[DFT (r2SCAN)] titanium(IV) oxide (TiO2) (Pnma): theoretical smallest direct gap = 3.865 eV; vs experiment: TiO2 (anatase, I41/amd): smallest direct gap 3.5 eV
[DFT (LDA)] yttrium tribromide (YBr3) (C2/m), free-standing 2D crystal, 2-layer: theoretical smallest direct gap = 3.592 eV
[SCAN] delafossite RhCuO2: theoretical smallest direct gap = 1.720 eV
[HSE06@PBE] PbSnSeTe (R3m): theoretical smallest direct gap = 0.168 eV
[PW91] Zr2MgO5(001) surface (Cmcm), 15.6 Å thick: theoretical smallest direct gap = 3.905 eV
[DFT-PBE] ZnMgO2 (I41/amd): theoretical smallest direct gap = 3.195 eV; vs experiment: ZnMgO2 (alloy, P63mc): band gap 4.5 eV (film)
[DFT (LDA)] Cd2SSe (P4/mmm), (110) surface, 5.5 Å film: theoretical smallest direct gap = 1.427 eV
[r2SCANh] HgSnCO (R3m): theoretical smallest direct gap = 0.255 eV
[HSEsol] TiGeO4 (Cmmm): theoretical smallest direct gap = 2.755 eV
[DFT (r2SCAN)] hafnium zirconate (HfZrO4) (Pmmn), (010) surface plane, 5.4 Å thick: theoretical smallest direct gap = 3.005 eV
[r2SCAN+rVV10] InScO3(0001) surface (R-3), 4.7 Å thick: theoretical smallest direct gap = 2.588 eV
[DFT-PBEsol] α-quartz BeF2 (P3121), (0001) surface, 12.2 Å film: theoretical smallest direct gap = 6.940 eV
[HSE06@PBE] C (R-3): theoretical smallest direct gap = 5.984 eV; vs experiment: C (diamond, Fd-3m): smallest direct gap 7.02 eV (single crystal, 295 K, reflectance)
[DFT-PBE] SnGeSSe(110) surface (Pmc21), 14.6 Å thick: theoretical smallest direct gap = 1.002 eV
[HSE06@PBE] BiSbSeTe2 (R3m), free-standing 2D crystal, number of layers: 1: theoretical smallest direct gap = 1.727 eV
[RPBE] AlSc4N5(010) surface (Immm), 4.4 Å thick: theoretical smallest direct gap = 0.820 eV
[HSE06@PBE] zirconium(IV) oxide (ZrO2) (P42/nmc): theoretical smallest direct gap = 6.212 eV; vs experiment: ZrO2 (tetragonal, P42/nmc): smallest direct gap 5.87 eV (film, nanostructure, 5 nm layers in Al2O3 nanolaminate, Al2O3 absorption subtracted, optical transmission and reflection)
[HSEsol] Sb2OTe2 (C2/m), free-standing 2D crystal, number of layers: 1: theoretical smallest direct gap = 1.503 eV
[hybrid DFT (HSE06)] Sc4AlInN6 (Cmmm), (010) surface, 20.2 Å film: theoretical smallest direct gap = 1.507 eV
[DFT (LDA)] MgCdSe2 (P3m1), (11-20) surface, 4.3 Å film: theoretical smallest direct gap = 2.685 eV
[DFT-PBE] chalcopyrite CuInS2 (I-42d), (110) surface, 5.8 Å film: theoretical smallest direct gap = 0.970 eV; vs experiment: bulk CuInS2 (I-42d): band gap 1.53 eV (bulk)
[B3LYP] Al2AsBi(11-20) surface (P3m1), 12.8 Å thick: theoretical smallest direct gap = 1.639 eV
[HSE06@PBE] Cd2SeTe(11-20) surface (P3m1), 9.1 Å thick: theoretical smallest direct gap = 2.095 eV
[MS2] MoWS2Se2 (Pm): theoretical smallest direct gap = 1.484 eV; vs experiment: MoWS2Se2 (alloy, P63/mmc): optical gap 1.74 eV (nanostructure, UV-Vis absorbance)